Computed values

Calculations on Ba2AuAs (Fm-3m) with DFT-PBEsol yield a ΔHf of -1.0 eV per atom. With SCAN0, we obtain for rutile GeO2 a calculated band gap Eg of 4.9 eV. In the lab, it shows a band gap of 4.6 eV (rutile, single crystal, spectroscopic ellipsometry).